[PET-OMat-S (machine-learned potential)] Al2GaNi2Pt (No. 65) (remark: without LO-TO splitting): ω_max(Γ) = 344 cm^-1
[PBEsol] zinc-blende ZnS (F-43m), +1.5% shear strain between [001] and [110] (remark: without LO-TO splitting): ω_max(Γ) = 282 cm^-1 [lab value: unstrained ZnS (F-43m): highest zone-centre phonon 278 cm⁻¹ (at 16 K, by Raman scattering)]